First-principles data

[DFT (PBEsol)] ilmenite zinc metastannate, Co-for-Zn substitution (CoZn), 25% Co substitution (remark: doubtful): calculated maximum gap around the Fermi energy = 0.395 eV; vs measured: undoped ZnSnO3 (R-3): optical gap = 3.7 eV (at an unstated temperature, by optical absorption)
[DD-r²SCANH] Ti2Si3C5 in I-4m2, Hf substituting for Ti, 1 in 10: calculated maximum gap around the Fermi energy = 0.980 eV, calculated highest occupied to lowest unoccupied eigenvalue gap = 0.980 eV
[HSE06 hybrid DFT] ordered In0.125Al0.875P0.5As0.5 in Pm, no. 6, neutral As-on-P antisite defect (AsP) (site 4 of 4), simulation box of 32 atoms: calculated maximum gap around the Fermi energy = 2.301 eV, calculated highest occupied to lowest unoccupied eigenvalue gap = 2.301 eV
[r²SCAN+D3(BJ)+SOC] HgSrAs2O7 in P-1, no. 2, S-for-O substitution (SO) (site 3 of 7), 7.14% S substitution: calculated maximum gap around the Fermi energy = 1.727 eV, calculated highest occupied to lowest unoccupied eigenvalue gap = 1.727 eV
[HISS] chalcopyrite zinc silicon phosphide: calculated maximum gap around the Fermi energy = 2.282 eV, calculated highest occupied to lowest unoccupied eigenvalue gap = 2.282 eV; vs measured: band gap = 2.15 eV (chalcopyrite, single crystal, 77 K, pseudodirect, lowest of three valence bands, polarized optical absorption)
[DFT (PBEsol)] SrFrF3 in Pm-3m, no. 221, neutral vacancy on the Fr sublattice (VFr), simulation box of 35 atoms: calculated maximum gap around the Fermi energy = 6.174 eV, calculated highest occupied to lowest unoccupied eigenvalue gap = 0.000 eV
[DD-PBE0] K2NaMnCl6 in I4/m, neutral Cl vacancy (2-fold site), 30-atom cell: calculated maximum gap around the Fermi energy = 2.047 eV, calculated highest occupied to lowest unoccupied eigenvalue gap = 0.000 eV, total magnetization of the cell = 13 Bohr magnetons, largest on-site spin moment = 4.326 Bohr magnetons
[HSE06 hybrid DFT] PbSe3 in Pnma, no. 62, Sb-for-Se substitution (SbSe) (2-fold site), 1-in-24 replacement: calculated maximum gap around the Fermi energy = 0.298 eV, calculated highest occupied to lowest unoccupied eigenvalue gap = 0.298 eV, total magnetization of the cell = 1 Bohr magnetons, largest on-site spin moment = 0.271 Bohr magnetons
[rVV10] GeS2 in P42/nmc, Bi substituting for Ge, 1 in 8: calculated maximum gap around the Fermi energy = 0.609 eV, calculated highest occupied to lowest unoccupied eigenvalue gap = 0.000 eV; vs measured: undoped GeS2 (amorphous): optical gap = 3.07 eV (298 K, Tauc gap)
[revPBE0] Nb2AlScO8 in Cm, no. 8, neutral vacancy on the O sublattice (VO) (site 3 of 8), simulation box of 36 atoms: calculated maximum gap around the Fermi energy = 3.585 eV, calculated highest occupied to lowest unoccupied eigenvalue gap = 2.079 eV, total magnetization of the cell = 2 Bohr magnetons
[HSE06 hybrid DFT] CsC2O2 in C2/m, no. 12, neutral H at an interstitial site (H_i), simulation box of 40 atoms (remark: doubtful: it relaxed to a cell whose proportions differ from the given one's by over 8%): calculated maximum gap around the Fermi energy = 2.110 eV, calculated highest occupied to lowest unoccupied eigenvalue gap = 2.110 eV, total magnetization of the cell = 1 Bohr magnetons, largest on-site spin moment = 0.200 Bohr magnetons
[DD-r²SCANH] Li2MgBr4 in Cmmm, I substituting for Br (5-fold site), 12.5% I: calculated maximum gap around the Fermi energy = 6.772 eV, calculated highest occupied to lowest unoccupied eigenvalue gap = 6.772 eV